Compound & Space group & System & Theory & Remark & Result & observed \\
\hline
Na4ZrCO6 & C2 & +1.5% biaxial strain in the (010) plane & PBE & - & calculated band gap 3.40 eV & - \\
CrMn2AlN & P4/mmm & - & PET-OMat-S (machine-learned potential) & - & elastic constant C44 81.62 GPa; Poisson's ratio (Hill average) 0.278; longitudinal speed of sound in a polycrystal 6.893 km/s; transverse speed of sound in a polycrystal 3.821 km/s; elastic Debye temperature 570.4 K & - \\
Sr₃Fe₂O₅Br₂ & I4/mmm & +1.5% (001) biaxial strain, out-of-plane dimension fixed & PBE+D3(BJ) & not the ground state & density of states within about 0.4 eV of the Fermi level 0.329 states/eV per atom; spin polarisation near the Fermi level -23.69 %; largest spin moment on one atom 3.074 μB; energy relative to the unstrained cell 4.536 meV/atom; mean in-plane stress, positive in tension 2.828 GPa & unstrained Sr3Fe2O5Br2 (I4/mmm): ordered moment = 4.07 μB (for Fe, 2 K, neutron powder diffraction) \\
AgCuRu & P3m1 & - & PET-OMat-S (machine-learned potential) & - & lowest optical phonon at the zone centre (negative if imaginary) 74.81 cm⁻¹ & - \\